According to VASP (PBEsol with hybrid band edges), MoSe2 grown in a hydrogen ambient (10^−2.5 bar, 1100 °C, anion share 0.7) with Nb at a doping level of 10^20 cm⁻³ (remark: in holes, at the solubility limit) has a log10 of the doping limit per cm³ of 20.77.
At the r2SCAN+U level, layered LiCrO2 (R-3m) shows a formation energy of -2.4 eV/atom.
At the r2SCAN+rVV10 level, Cs3RbH4 (Im-3m) shows a formation energy of -0.3 eV/atom.
As measured, CuScO2 (R-3m) has an optical gap of 3.88 eV (3-layer polytype, powder, UV-vis absorption spectra). At the hybrid DFT (HSE06) level, delafossite CuScO2 (R-3m) shows a calculated least direct gap of 3.65 eV.
At the HSE06, with the vacuum from r2SCAN+rVV10 level, the (0001) surface of rhombohedral dithallium oxide (R-3m, No. 166) shows an ionisation energy by HSE06 of 4.88 eV and an electron affinity by HSE06 at the most stable face of 3.98 eV.
In experiments on ZrTiO4 (orthorhombic, Pbcn), the density is 5.15 g/cm³ (theoretical density from unit cell). According to DFT (r2SCAN), tetragonal zirconium titanate (I-4m2, No. 119) has a density of 4.37 g/cm³ and a cohesive energy of 7.10 eV/atom.
At the VASP (PBE, half hole) level, the F–Si(O)(O)–O–Si–Br dimer (ε = +1%) shows a O 1s shift of -0.43 eV and a Si 2p shift of the right atom of 1.63 eV.
According to VASP (PBE) and PyCCE, a complex of NV⁻ and a cap-position Ge impurity in diamond at a ¹³C concentration of 0.7% has a nuclear memories per centre of 0.205, a Ramsey time T2* of 3.35 µs and a Hahn-echo time T2 of 1.40 ms.
At the VASP (PBE) level, Au grown on Pd(100) at 350 K with a deposition rate of 0.05 ML/s shows a descent barrier of 0.497 eV, a log10 of the islands per cm² of 12.44, a seed left bare at 1 ML of 2.19 % and an atoms swapped into the seed of 0.0 %.
Experiment gives CuGaCl4 (P-42c) a volume of 24.90 Å³/atom (288 K, diffraction). According to DFT (r2SCAN), tetragonal CuGaCl4 (P-42c, No. 112) has a volume of 25 Å³/atom.
According to hybrid DFT (HSE06), KBaSb (P63/mmc) has a calculated band gap of 0.8 eV.
According to DFT-PBEsol, cubic IrGaSn (F-43m, No. 216) has a magnetic moment of 0.0 μB/atom.